DFT results

| compound | space group | case | theory | remark | result | experiment |
|---|---|---|---|---|---|---|
| α-cobalt | No. 194 | migration of the Co interstitial, path: the easiest that leads in all three directions | r²SCAN on a learned potential's paths | - | 3D migration barrier 0.35 eV | - |
| triclinic copper(II) arsenate | No. 2 | (011) surface plane, outermost layer Cu, subsurface O, from the bulk band edges | DFT-HSE06 | - | electron affinity 4.09 eV | - |
| beta-PtO2 | Pnnm | interstitial Cu | DFT-HSE06 | further charges may be stable | charge-state transition level (2+/+) referenced to the VBM 1.28 eV; charge-state transition level (2+/+) under the CBM 0.76 eV | - |
| orthorhombic Sn2Mn3 | No. 62 | (100) surface plane, outermost layer Sn, subsurface MnSn | DFT-r2SCAN | - | mean tensile surface stress (τ_11 + τ_22)/2 0.8 N/m | - |
| Sc2O3 | - | Na migration by the interstitial mechanism, bixbyite, charge +1 | CCSD(T) embedded in RPA+ | this method missed its lab check | activation energy for 3D migration 1.61 eV | - |
| CaY4Bi5 | Immm | (010) surface, ending in CaY4Bi5 over CaY4Bi5 | r²SCAN+rVV10 | - | mean tensile surface stress (τ_11 + τ_22)/2 1.1 N/m | - |
| monoclinic InBiS3 | No. 11 | In-site Mg (Mg_In) | DD-RSH-CAM | - | charge-state transition level (+/-) referenced to the VBM 0.55 eV; charge-state transition level (+/-) under the CBM 1.53 eV | - |
| tetragonal Ga2TeSe2 | No. 109 | - | r²SCAN+rVV10 | - | V/N 28.3 Å^3/atom | volume = 28.26 Å³/atom (diffraction) |
| Cs2TcF6 | P-3m1 | (10-10) surface, ending in Cs over F | DFT-r2SCAN | - | local magnetic moment of the topmost Tc atoms 1.71 Bohr magnetons | - |
| monoclinic Ba2GeTe2S2 | No. 11 | (10-1) surface plane, outermost layer Ba, subsurface Te and 2 S | r²SCAN+rVV10 | - | mean tensile surface stress (τ_11 + τ_22)/2 0.1 N/m | - |
| monoclinic TiGeTe6 | No. 12 | Te-site N (N_Te), Wyck. 4i, x/a = 0.37, y/b = 0, z/c = 0.54 | r²SCAN+rVV10 with HSE06 band edges | - | charge-state transition level (0/-) referenced to the VBM 0.01 eV; charge-state transition level (0/-) under the CBM 0.55 eV | - |
| rhombohedral InBiTe2 | No. 160 | Bi vacancy (V_Bi) | DFT-HSE06 | further charges may be stable; The perfect crystal gains by a distortion that a defect or a carrier set off in another calculation, so it is probably unstable at 0 K, and these numbers are for the undistorted form | charge-state transition level (0/-) referenced to the VBM 0.00 eV; charge-state transition level (0/-) under the CBM 0.15 eV; charge-state transition level (-/2-) referenced to the VBM 0.00 eV; charge-state transition level (-/2-) under the CBM 0.15 eV; charge-state transition level (2-/3-) referenced to the VBM 0.00 eV; charge-state transition level (2-/3-) under the CBM 0.15 eV | - |